Computed values

When PdCoFe2 in P4/mmm, tetragonal is calculated with PET-OMat-S (machine-learned potential), the bulk modulus is 147 GPa. We ran PET-OMat-S (machine-learned potential) on Nb2SSe3 in P3m1 (remark: doubtful: it includes the strain energy of another functional's geometry) and found that its energy of formation is -0.86 eV per atom. When Ti4AlSiC2 in Pm (at 20 GPa) is calculated with DFT-PBE, the volume is 12.1 Å³ per atom. When HfBa2O4 in I4/mmm, tetragonal (P = 8 GPa) is calculated with DFT-PBE, the theoretical band gap is 3.40 eV. We ran LAK on BiCuF4 in R-3m, rhombohedral (P = 10 GPa) (remark: doubtful) and found that its mean electron mass is 1.11 electron masses. We ran LDA (VWN)+SOC on TaAs2 in I4/mmm, tetragonal and found that its density of states within about 0.2 eV of the Fermi level is 0.443 states/eV per atom. When NbAlO4 in Pbcn, orthorhombic ((001) biaxial strain, ε = -2.4%) is calculated with DFT-PBEsol, the energy relative to the unstrained cell is 15.24 meV/atom and the mean in-plane stress, positive in tension is -10.40 GPa. We ran DFT-PBEsol on Sr2HfTiO6 in Fm-3m (+0.8% biaxial strain in the (001) plane) and found that its hole mass (harmonic mean over directions) is 1.192 m_e, its energy relative to the unstrained cell is 1.809 meV/atom and its mean in-plane stress, positive in tension is 3.061 GPa. We ran PBE0@PBE on Al2GaAs3 in P3m1, trigonal and found that its theoretical smallest direct gap is 2.554 eV. When Hg3CdSeTe3 in Pmm2, orthorhombic is calculated with RPBE, the lowest optical phonon at the zone centre (negative if imaginary) is 17.76 cm⁻¹. We ran DFT-PBEsol on VTaO4 in Pmn21, orthorhombic (fixed TaNbO4 cell) and found that its mean distance to the nearest neighbour is 1.936 Å and its mean distance from the V site to its 6 nearest neighbours is 2.043 Å. We ran PBE+D3(BJ) on P2Se3 in R-3m and found that its volume is 20.1 Å³ per atom. When Sn2TiGeS4Se4 in C2 is calculated with DFT-PBEsol, the hole mass (harmonic mean over directions) is 0.667 m_e. When GaN (P63mc) is measured, the volume is 11.52 Å³/atom (diffraction). When GaN is calculated with Stillinger-Weber (force field), the volume is 11.5 Å³ per atom. We ran DFT (LDA) on Sc3GaO6 in R3, rhombohedral and found that its volume is 10.8 Å³ per atom. When NiCoIrMo in Pmmm, orthorhombic is calculated with DFT-PBEsol, the density of states within about 0.2 eV of the Fermi level is 1.092 states/eV per atom and the mean Fermi velocity is 2.418 10⁵ m/s.